Computed values

intermetallic TiTaAl₆ in C2/m, no. 12 by SCAN -> mean density of states in a window of roughly ±0.2 eV centred on EF 0.312 states/eV per atom
WGeSi in Cmmm, +2.4% biaxial strain in the (001) plane by SevenNet-l3i5 (machine-learned potential) -> ΔE vs. the undeformed cell 20.65 meV/atom, average in-plane stress (tensile positive) 8.851 GPa
ZrTi₇N₄ (zirconium titanium nitride) in Cm, no. 8, (001)-plane biaxial strain: +2% by PET-OMat-S (machine-learned potential) -> ΔE vs. the undeformed cell 8.652 meV/atom, average in-plane stress (tensile positive) 6.327 GPa
intermetallic Co₂RuCu in P6̄m2, no. 187 by GGA-PBE -> magnetization M 0.65 Bohr magnetons per atom
Ba2LaCu3O7 in Pmmm, -3% uniaxial strain along [001] by GGA-PBE (remark: doubtful) -> mean density of states in a window of roughly ±0.4 eV centred on EF 0.391 states/eV per atom
CO₂ (carbon dioxide) in Fd3̄m, no. 227 by GGA-PBE -> average volume per atom 10.8 A^3/atom [experiment: CO2 (Pa-3): volume = 14.82 Å³/atom (150 K, diffraction)]
intermetallic LaSnPt₂ in P4/mmm, no. 123 by PET-MAD-S 1.6 (machine-learned potential) (remark: without LO-TO splitting) -> highest phonon wavenumber at q = 0 (without LO–TO splitting) 145 cm-1
ZnWO3 in R-3c, +0.5% uniaxial strain along [11-20] by GGA-PBEsol -> average volume per atom 10.5 A^3/atom